Computed values

According to MACE-MPA-0 (machine-learned potential), trigonal Hf2N4NbZr (P3m1) has a volume per atom of 11.5 Å^3/atom.
According to MS2, Au7Zn (Fm-3m) has a volume per atom of 16.6 Å^3/atom.
At the hybrid DFT (HSE06) level, KTaO3 (Pm-3m) shows a volume per atom of 12.7 Å^3/atom. As measured, KTaO3 (Pm-3m) has a volume of 12.69 Å³/atom (298 K, diffraction).
According to optB88-vdW, Pb3Sn2S4Se (R3m) (+1.6% biaxial strain in the (0001) plane) has a volume per atom of 27.0 Å^3/atom.